DFT results

At the r²SCAN+D4 level, SbP3 (R3) (remark: doubtful) shows a direction-averaged optical dielectric constant of 19.04 and a long-wavelength index of refraction (isotropic average) of 4.364.
At the DFT (PBEsol) level, half-Heusler HfIrSb (F-43m) (remark: doubtful) shows a direction-averaged optical dielectric constant of 15.78 and a long-wavelength index of refraction (isotropic average) of 3.973.
According to DD-RSH-CAM, CaSr3S4 (P4/mmm) (+3% biaxial strain in the (100) plane, other dimensions held) has a calculated lowest direct band-gap energy E_dir of 4.320 eV.
According to HISS, In4GaP3As2 (Imm2) (using the In4GaP3Sb2 cell parameters) has a calculated band gap of 0.7 eV.
At the AM05 level, Al2LaZn3 (P6/mmm) shows a D(E) averaged from about 0.2 eV below to about 0.2 eV above EF of 0.508 states/eV per atom.
At the DFT (PBEsol) level, Cs2AlF5 (P4/mmm) shows a volume per atom of 20 Å3/atom. Measurements on Cs2AlF5 (Pmn21) find a volume of 19.29 Å³/atom (295 K, diffraction).
At the PET-OMat-S (machine-learned potential) level, Sc3RhZn2 (P4/mmm) shows a G_Hill of 40.50 GPa, a Young's modulus (Voigt–Reuss–Hill average) of 105.4 GPa, an elastic stiffness constant C11 of 125.7 GPa, an elastic stiffness constant C12 of 72.76 GPa, an elastic stiffness constant C13 of 71.84 GPa and an elastic stiffness constant C33 of 112.8 GPa.
According to TM, Mo4ZnGeC2 (P-6m2) has a D(E) averaged from about 0.2 eV below to about 0.2 eV above EF of 0.488 states/eV per atom.
At the PET-OMAD-S (machine-learned potential) level, TaNbMo2P4 (Pmm2) shows a volume per atom of 15 Å3/atom.
At the MACE-MPA-0 (machine-learned potential) level, Pd2CuSn (I4/mmm) (-1.5% (010) biaxial strain) (remark: without LO-TO splitting) shows a highest phonon wavenumber at q = 0 (without LO–TO splitting) of 180 cm^-1.
At the DFT (PBEsol) level, CaGa2SiN4 (I-42m) shows a calculated band gap of 1.8 eV.
According to r2SCAN meta-GGA, dhcp Pd (uniaxially strained by +1.6% along [11-20], zero transverse strain) (remark: without LO-TO splitting) has a highest phonon wavenumber at q = 0 (without LO–TO splitting) of 213 cm^-1.
According to HSE06 hybrid DFT, L12 TiPd3 (Pm-3m) (+1.5% (111) biaxial strain) has a lowest ω_opt(Γ) (< 0 if imaginary) of 105.3 cm^-1.
At the r2SCAN meta-GGA level, Cr2CoAl3 (P4/mmm) (remark: not the ground state) shows a volume per atom of 13 Å3/atom.
At the r2SCAN meta-GGA level, CdHgZn2Te4 (I-4) shows a directionally averaged hole effective mass (harmonic mean) of 0.168 m0.
At the HISS level, TaMo2 (Cmmm) shows a calculated band gap of 0.0 eV.
At the HSE06 hybrid DFT level, ScZrTaO6 (P42nm) (-1.2% biaxial strain in the (001) plane) shows a lowest ω_opt(Γ) (< 0 if imaginary) of 69.71 cm^-1.
According to HSE06 hybrid DFT, ZrWC (P-62m) (remark: doubtful: it includes the strain energy of another functional's geometry) has a formation energy of 0.1 eV/atom.
At the PBEsol+D3(BJ) level, AgAl (Pmma) shows a D(E) averaged from about 0.2 eV below to about 0.2 eV above EF of 0.194 states/eV per atom and an average electron speed at the Fermi level of 9.104 10⁵ m/s.
At the DFT (PBEsol) level, Li2ScTlS2Se2 (P1) (uniaxially strained by -2.25% along [010], zero transverse strain) shows a lowest ω_opt(Γ) (< 0 if imaginary) of 53.98 cm^-1.
At the DFT (PBEsol) level, LiZnN (F-43m) (remark: without LO-TO splitting) shows a highest phonon wavenumber at q = 0 (without LO–TO splitting) of 480 cm^-1.
At the r2SCAN meta-GGA level, Sn2Si3C4Ge (R3m) shows a lattice parameter a of 3.417 Å, a unit cell dimension c of 42.99 Å, a density ρ of 5.068 g/cm³, a mean nearest-neighbor separation of 2.011 Å, a shortest Sn–X distance (X in the first shell) of 2.130 Å and a maximum first-shell Sn–neighbour separation r_max of 2.224 Å.
According to r2SCAN meta-GGA, CdHgZn2S4 (Cm) has a calculated lowest direct band-gap energy E_dir of 1.376 eV.
At the vdW-DF2 level, Hf3Ti3Mo2Ga4 (C2/m) (remark: doubtful: it includes the strain energy of another functional's geometry) shows an excess enthalpy over a mechanical mixture of Cmmm Ti3MoGa2 and Cmmm Hf3MoGa2 of 23.80 meV atom⁻¹.